Calculated properties

| formula | symmetry | case | theory | remark | result | experiment |
|---|---|---|---|---|---|---|
| hcp Y | P63/mmc | at 4.5 GPa | DFT-PBEsol | - | theoretical band gap E_g 0.00 eV | Y (α, P63/mmc) at ambient pressure: band gap = 0 eV (a metal, no gap) |
| TiPtSe4 | C2/m | - | rev-vdW-DF2 | - | formation energy per atom -0.68 eV/atom | - |
| Co2AgCu | P-6m2 | on the lattice of Co2AgAl | DFT-PBE | - | mean nearest-neighbor separation 2.558 Å; mean distance d_avg of the 12 nearest atoms from the Cu site 2.610 Å | - |
| Y3TlZnP4 | P-43m | - | DFT (LDA) | - | reciprocal of the direction-averaged inverse hole effective mass 0.837 mₑ | - |
| Cs4BaBr6 | R-3c | - | HSE06@PBE | - | theoretical band gap E_g 5.38 eV | - |
| RbCs5F6 | P-3m1, no. 164 | - | SevenNet-0 (machine-learned potential) | - | bulk modulus B_0 18 GPa | - |
| Be2PbGe2 | P4/nmm, no. 129 | +4.5% uniaxial strain along [100], other dimensions held | DFT (LDA) | doubtful: the k-mesh, or the interpolation on it, may be too coarse | density of electronic states g(E) within roughly 0.2 eV on either side of the Fermi level 0.250 states/eV per atom | - |
| Co2FeMoP2 | P-62m, no. 189 | - | DFT-PBE | - | net spin moment 0.44 μ_B/atom | - |
| AlBi2ScO6 | R3, no. 146 | - | SCAN | doubtful | reciprocal of the direction-averaged inverse hole effective mass 2.608 mₑ | - |
| InGaO3 | R3m, no. 160 | - | DFT-PBEsol | - | volume per atom 12.1 Å3/atom | InGaO3 (P63/mmc): volume = 11.42 Å³/atom (diffraction) |
| SnCu2Ag | Fm-3m, no. 225 | - | r2SCAN+rVV10 | - | theoretical band gap E_g 0.00 eV | - |
| Pb3SSeTe | P3m1, no. 156 | - | DFT-PBEsol | - | formation energy per atom -0.47 eV/atom | - |
| ordered GaTe0.5Se0.5 | - | sheet | DFT-PBE | doubtful | conduction band minimum below the vacuum level 3.86 eV | - |
| Ba2TiNbO6 | P4/mmm | - | DFT-PBE | - | density of electronic states g(E) within roughly 0.2 eV on either side of the Fermi level 0.221 states/eV per atom | - |
| H-lanthanum orthoborate | P21/m, no. 11 | - | HSE06@PBE | - | theoretical band gap E_g 7.09 eV | - |
| ordered TiTe0.25S0.75 | P-6m2, no. 187 | +3% shear strain between [1-100] and [11-20] | DFT-r2SCAN | - | density of electronic states g(E) within roughly 0.2 eV on either side of the Fermi level 0.609 states/eV per atom; strain energy per atom 2.719 meV per atom; shear stress 1.765 GPa | - |
| ordered Mg0.4Cd0.2Zn0.4O | R3m, no. 160 | - | DFT (LDA) | - | reciprocal of the direction-averaged inverse hole effective mass 0.538 mₑ | - |
| rhombohedral BFO | - | at 8 GPa | DFT-r2SCAN | - | volume per atom 11.7 Å3/atom | BiFeO3 (R3c) at ambient pressure: volume = 12.40 Å³/atom (10 K, diffraction) |
| Na3NbO8 | I-42m | - | DFT (LDA) | - | conduction-band effective mass 1.61 mₑ | - |
| HfSnSe4 | P-4m2 | - | WC | - | density of electronic states g(E) within roughly 0.2 eV on either side of the Fermi level 0.202 states/eV per atom | - |
| natrite (soda ash) | - | +2.4% biaxial strain in the (001) plane, other dimensions held | DFT-PBE | without LO-TO splitting | highest Γ-point phonon frequency 1381 cm-1 | Na2CO3 (C2/m): highest zone-centre phonon = 1425 cm⁻¹ (film, 80 K, infrared absorption) |
| δ2-molybdenum mononitride | - | - | vdW-DF-C09 | - | density of electronic states g(E) within roughly 0.2 eV on either side of the Fermi level 0.811 states/eV per atom | - |
| ordered In0.75Ga0.25Se0.75S0.25 | P3m1, no. 156 | +0.5% biaxial strain in the (0001) plane | PBE+D3(BJ) | - | cell length a 3.948 Å; cell length c 16.38 Å; density 5.131 g/cc; mean nearest-neighbor separation 2.590 Å; minimum distance from In to its nearest neighbors 2.554 Å; longest In–X distance (X = first-shell neighbor) 2.798 Å | - |
| α-aluminium hydride | - | -2% uniaxial strain along [0001] | DFT-r2SCAN | without LO-TO splitting | highest Γ-point phonon frequency 2079 cm-1 | - |